First-principles data

According to HISS, a Se substitutional on O (site 3 of 3) in monoclinic Na₃InP₂O₈ [C2/m] (1 of 24 replaced) has a calculated maximum bandgap in the neighbourhood of the Fermi energy of 5.451 eV and a calculated E_LUMO − E_HOMO of 5.451 eV.
According to PET-OMat-S (machine-learned potential), orthorhombic CrRu₂ [Pnma] has an enthalpy of formation of 0.07 eV/atom.
According to LDA, an orthorhombic Lu₂S₂Te(010) slab [Immm] (7.8 Å thick) has a calculated VBM–CBM gap of 1.73 eV.
At the PBEsol level, a (001)-oriented film of BiAlO₃ (~10 Å thick, indexed on the ordered crystal's axes, outermost Bi replaced by Ga) shows an average distance from each atom to its closest neighbor of 1.869 angstrom, a geometric thickness (center to center of the outermost atoms) of 6.959 angstrom and a nearest-neighbour distance from a substitution site to the rest of the slab of 1.887 angstrom.
According to r2SCAN+SOC, MgZr3 [Pmmn] has an enthalpy of formation of 0.04 eV/atom.
Experiment gives MgV2O4 (I41/amd) an ordered moment of 0.7 μB (for V, neutron diffraction). According to r2SCAN, MgV2O4 [I41/amd] has a max. atomic spin moment ms of 1.559 μ_B.
At the rev-vdW-DF2 level, a neutral Nb self-interstitial in trigonal HfNbInC [P3̄m1] (32-atom supercell, referenced to the pure elements) (remark: doubtful: it includes the strain energy of another functional's geometry) shows an E_f of 5.65 eV.
At the HISS level, D019 MoCo₃ shows a calculated VBM–CBM gap of 0.00 eV.
According to r2SCAN+D3(BJ)-ATM, a B substitutional on Al (site 3 of 3) in monoclinic In₂Ga₂Al₃N₇ [Cm] (1 of 6 replaced) has an energy of substitution of 2.87 eV.
At the r2SCAN level, an As substitutional on N in cubic RbVN₂ [Fd3̄m] (1 of 16 replaced) (remark: doubtful: the cell's symmetry or starting geometry may have kept it from a lower structure) shows an energy of substitution of 1.96 eV.
According to r2SCAN, a Mg substitutional on In (site 2 of 2) in monoclinic ScIn₂N₃ [Cc] (1 of 12 replaced) (remark: doubtful) has a total spin moment per cell of 0.250 μ_B and a max. atomic spin moment ms of 0.076 μ_B.
At the PBEsol level, tetragonal Sc₂Zn₂Sn [P4/mbm] shows a cell volume per atom of 19.0 Å³/atom.